Calculated properties

Crystal & Symmetry & System & Theory & Calculated bandgap [eV] & experimental value \\
\hline
GaIn$_{2}$P$_{3}$ & C2/m & - & PBEsol+D3(BJ) & 0.00 & - \\
AgGaS$_{2}$ (silver thiogallate) & P3m1 & uniaxially strained by -1.5% along [11$\bar{2}$0] & GW (G0W0@HSE06) & 1.83 & unstrained AgGaS2 (I-42d): band gap 2.75 eV (298 K) \\
AlZn$_{2}$NS$_{2}$ & Cmc2$_{1}$ & - & TPSSh & 3.27 & - \\
W$_{5}$Mo$_{4}$ & C2/m & -2% isotropic strain within the (001) plane & r²SCAN & 0.00 & - \\
C$_{24}$H$_{56}$BiI$_{9}$N$_{4}$ & P$\bar{1}$ & uniaxially strained by -1.5% along [010] & HISS & 3.17 & unstrained C24H56BiI9N4 (P-1): optical gap 1.58 eV (absorption onset) \\
Hf$_{7}$Ta & I4/mmm & cell parameters taken from TaNb$_{7}$ & OFR2 & 0.00 & - \\
GeSi7 & P-4m2 & - & PBE0@PBE & 1.67 & - \\
CH$_{8}$AsN$_{3}$O$_{4}$ & P2$_{1}$/c & at 8 GPa & HSE06+D3 & 5.68 & - \\
Ta2HfS2Se4 & P3m1 & - & OFR2 & 0.00 & - \\
GaSeBr7 & Pc & +2% uniaxial strain along [100], other dimensions held & LDA & 2.01 & - \\
YScSe2O6F2 & Pm & - & HSE06 & 5.21 & - \\
Au2MnF6 & C2/m & - & MGGAC & 0.00 & - \\
SnCs$_{2}$Cl$_{2}$At$_{2}$ & I4/mmm & at 2 GPa & SCAN & 1.50 & - \\
Sr$_{3}$Bi$_{2}$ (tristrontium dibismuthide) & R$\bar{3}$c & - & r²SCAN & 0.97 & - \\
IrSbP & P21/c & +1.6% biaxial strain in the (001) plane & DD-RSH-CAM & 1.22 & - \\
Cu$_{3}$Au$_{4}$Mn$_{2}$ & C2/m & - & HISS & 0.00 & - \\
SnInAl$_{2}$Cu$_{2}$Sc$_{2}$ & Cmmm & - & HSE06 & 0.00 & - \\
Zn3PrBi2 & P-3m1 & +1.2% biaxial strain in the (0001) plane & r²SCAN & 0.00 & - \\
C$_{2}$Cl$_{4}$N$_{3}$P & Cmcm & (001) in-plane biaxial strain of +1%, no out-of-plane cell relaxation & mBJ & 4.68 & - \\
Pb3Nb2O8 & R-3m & - & PBEsol0 & 4.77 & Pb3Nb2O8 (phase not stated): band gap 2.72 eV \\
C$_{10}$H$_{16}$N$_{2}$O$_{2}$ & P$\bar{1}$ & at 0.5 GPa & HISS & 4.52 & - \\
AlCr & Fd$\bar{3}$m & +3% isotropic strain within the (110) plane & HISS & 0.15 & - \\
W$_{2}$S$_{3}$ & P2$_{1}$/m & +1% isotropic strain within the (001) plane & r²SCAN & 0.00 & - \\
In$_{3}$S$_{4}$ & C2/m & - & HSE12s & 0.00 & - \\
Sc$_{2}$LuAl$_{3}$O$_{9}$ & P3m1 & - & r²SCAN & 2.47 & - \\
tetragonal AgAuB2S4 & I-4 & - & r2SCAN+D3(BJ) & 2.05 & - \\
WTe$_{2}$ (tungsten ditelluride) & P$\bar{6}$m2 & - & HSE06 & 1.38 & WTe2 (1T'): band gap 0.06 eV (monolayer, film, epitaxial, approximate, spin-orbit gap, STS and ARPES) \\
HfBaSb$_{2}$O$_{8}$ & C2/m & - & r²SCAN & 3.10 & - \\
Pt$_{3}$RhCa$_{2}$ & R$\bar{3}$m & - & revTPSS & 0.00 & - \\
SrClI & C2/m & - & DSH & 6.70 & - \\
C$_{6}$H$_{6}$N$_{2}$O$_{5}$ & P2$_{1}$/c & - & TM & 2.42 & - \\
HfZrB4 & P6/mmm & -3% biaxial strain in the (10-10) plane, other dimensions held & HSE06 & 0.00 & - \\